Simulation summary

crystal & symmetry & method & remark & formation energy [eV/atom] & measured \\
\hline
Mn2CoGe & P4/mmm & DFT-PBEsol & - & -0.13 & - \\
CaAgBi$_2$ intermetallic & P4/nmm & vdW-DF-cx & - & -0.44 & - \\
Ni2CuAl & P4/mmm & RPA@PBEsol & doubtful: it includes the strain energy of another functional's geometry & -0.36 & Ni2CuAl (alloy, Pm-3m): formation enthalpy -155.6 kJ/mol (high-temperature direct reaction calorimetry) \\
Co$_4$Pd$_4$Si$_3$Ge & Pm & DFT-HSE06 & doubtful: it includes the strain energy of another functional's geometry & -0.47 & - \\
La$_2$Li$_3$AlGe$_4$ (lanthanum lithium aluminum germanide) & P$\bar{4}$m2 & DFT-HSE06 & doubtful: it includes the strain energy of another functional's geometry & -0.69 & - \\
SrMg2Ti2O7 & P1 & DFT-HSE06 & - & -3.10 & - \\
Sr2NiO3I & P4/nmm & DFT-r2SCAN & - & -2.15 & - \\
MgAl2GeO6 & P-3m1 & SevenNet-l3i5 (machine-learned potential) & doubtful: it includes the strain energy of another functional's geometry & -2.41 & - \\